Calculated properties

[HSEsol] chalcopyrite magnesium silicon arsenide: theoretical minimum direct band gap = 1.770 eV [observed: band gap 1.83 eV]
[GGA-PBEsol] Ni3Te2 (space group P21/m): shortest interatomic distance = 2.482 Å
[rev-vdW-DF2] ordered Sn₀.₂Ge₀.₈S₀.₂Te₀.₈ (space group Cm), neutral V_Te (site 1 of 4), vs. pure elements, 30 atoms/cell (remark: doubtful: it includes the strain energy of another functional's geometry): E_f = 2.14 eV
[HSE] α-hafnium nitride bromide, neutral V_Hf, simulation box of 24 atoms: theoretical widest DOS gap near the Fermi level E_F = 2.269 eV, theoretical gap between the highest occupied and lowest unoccupied levels = 0.000 eV, total magnetic moment per cell = 4 μ_B, maximum spin magnetic moment on a single atom = 0.518 μ_B
[MACE-MPA-0 (machine-learned potential)] ordered Si₁.₅Ge₀.₅C (space group Imm2) (remark: without LO-TO splitting): top zone-centre optical mode = 588 1/cm
[HSE06@PBE] baddeleyite (zirconium oxide): theoretical bandgap energy = 5.56 eV [observed: band gap 5.5 eV]
[PBE+D3] In₆N₅P (space group P3m1): mean density of states in a window of roughly ±0.4 eV centred on E_F = 0.067 states/eV per atom
[RPBE] CdHgSeTe (space group R3m), (11-20) surface, 6.7 Å film (remark: doubtful: it includes the strain energy of another functional's geometry): specific surface energy = 0.13 J m-2
[LDA] Ge2SSe (space group Pmc21), sheet, 4 layers (remark: doubtful): CBM depth below vacuum = 3.78 eV
[PBE+rVV10L] rock-salt hafnium mononitride, (001) surface plane, 11.3 Å thick film: mean density of states in a window of roughly ±0.2 eV centred on E_F = 0.330 states/eV per atom
[GGA-PBEsol] Al₂RhLi (space group Fm-3m): mean density of states in a window of roughly ±0.4 eV centred on E_F = 0.376 states/eV per atom
[RPBE] Lu₂MgS₄ (space group I4₁/amd), Ag_Mg, on 1 of 4 sublattice sites: ΔE_sub = 3.39 eV
[GGA-PBEsol] Si4SnGe3 (space group Pm-3m): ΔE_f = 0.32 eV/atom
[r²SCAN] C49 titanium disilicide, W_Ti, on 1 of 10 sublattice sites: mean density of states in a window of roughly ±0.4 eV centred on E_F = 0.309 states/eV per atom
[GGA-PBE] caesium triiodide (space group Pnma), Te_I (4-fold site), dopant: Te, 4.17%: total magnetic moment per cell = 1 μ_B, maximum spin magnetic moment on a single atom = 0.179 μ_B
[r²SCAN] Zn₂InYSi₂N₆ (space group P1): mean separation ⟨d⟩ between indium and its 5 closest neighbors = 2.331 Å